Computed values

V10B4PbSi [I422]
functional: GGA-PBEsol
density of states within about 0.4 eV of the Fermi level: 0.516 states/eV per atom
energy of mixing from V5B2Si and V5B2Pb in the I4/mcm structure: 19.91 meV/atom

ZrSSe [P-3m1, No. 164], 2D sheet, 1-layer
functional: HSE06
remark: doubtful
ionization potential: 6.33 eV

α-LiAlO2
functional: MACE-MPA-0 (machine-learned potential)
bulk modulus: 158 GPa

GaAlP2(11-20) surface [P3m1, No. 156], 9.6 Å thick layer
functional: SCAN
electron affinity: 3.91 eV

Mg3Sn2PbS3Se3 [Cm, No. 8]
functional: GGA-PBE
hole mass (harmonic mean over directions): 0.281 m_e
energy of mixing from MgPbSSe and MgSnSSe in the R3m structure: 0.413 meV/atom

cubic BAs(110) surface, 8.5 Å thick layer
functional: GGA-PBE
electron affinity: 4.75 eV

AlGaSb2 [Pmn21, No. 31]
functional: GGA-PBE
energy of formation: -0.16 eV per atom

Ag [Fm-3m]
functional: GGA-PBEsol
volume: 16.7 Å³ per atom
experiment: volume = 16.87 Å³/atom (diffraction)

PbSi2Ge3 [Imm2, No. 44]
functional: r²SCAN
density of states within about 0.4 eV of the Fermi level: 0.065 states/eV per atom

HfZrSi2O8 [I-4, No. 82], substitutional phosphorus on the oxygen site (site 1 of 2), 1 in every 16 substituted
functional: r²SCAN
remark: doubtful: it includes the strain energy of another functional's geometry
substitution energy: 8.64 eV

SnMoS4 [Cm, No. 8], 2D sheet, 2 layers thick
functional: LDA
work function: 6.06 eV

Hf3C2N [I4/mmm], (110) surface, 6.9 Å film
functional: GGA-PBEsol
mean distance to the nearest neighbour: 2.227 Å
distance between the film's outermost nuclei: 4.645 Å
shortest distance between two atoms: 2.153 Å

Mo2S3Se [Cm]
functional: PBE+D3(BJ)
lattice constant a: 25.14 Å
lattice constant b: 3.180 Å
lattice constant c: 5.503 Å
density: 5.679 g/cm³
mean distance to the nearest neighbour: 2.419 Å
β of the conventional cell: 102.6 °

GaAl2Sb3 [P3m1], (11-20) surface, 8.8 Å film
functional: GGA-PBE
ionization potential: 4.75 eV

SnGe4Se2Te3 [Cm], (010) surface, 4.1 Å film
functional: GGA-PBEsol
electron affinity: 4.03 eV

Mo3RuNi2Si3 [P3m1, No. 156], neutral silicon-site vacancy (next to 1 Ni and 3 Ru), 36-atom simulation cell
functional: GGA-PBE
density of states within about 0.4 eV of the Fermi level: 0.555 states/eV per atom

MAX-phase Ti2CGe, substitutional molybdenum on the titanium site, 1 in every 16 substituted
functional: PET-OMAD-S (machine-learned potential)
substitution energy: 1.09 eV

MgCdZn4O6 [Cm, No. 8]
functional: GGA-PBE
hole mass (harmonic mean over directions): 0.529 m_e
energy of mixing from MgZn2O3 and CdZn2O3 in the Cm structure: -0.806 meV/atom

Mg2ZnO3 [P-3m1], Al substituting for Zn, 12.5% Al
functional: LDA
lattice constant a: 2.964 Å
lattice constant c: 14.50 Å
mean distance from the doped site to its 6 nearest neighbours: 1.955 Å
change in volume per atom: 0.641 %

InAl3O6 [R3, No. 146], substitutional nitrogen on the oxygen site (3-fold site), 4.17% N doping
functional: PBE+D3
net spin moment of the cell: 1 μB
largest spin moment on one atom: 0.268 μB

TaNbAsP [Imm2, No. 44], substitutional germanium on the arsenic site, 1 in every 9 substituted
functional: r²SCAN
remark: doubtful: it includes the strain energy of another functional's geometry
substitution energy: 1.08 eV

FePt2Ni [P4/mmm, No. 123]
functional: EAM (force field)
volume: 12.7 Å³ per atom

LiCd(111) surface [Fd-3m, No. 227], 11.2 Å thick layer
functional: PET-OMAD-S (machine-learned potential)
surface energy: 0.68 J/m²

RuNi2Si6 [Immm, No. 71]
functional: GGA-PBE
lattice constant a: 3.846 Å
lattice constant b: 5.578 Å
lattice constant c: 11.69 Å
density: 5.122 g/cm³
mean distance to the nearest neighbour: 2.367 Å
shortest distance between two atoms: 2.354 Å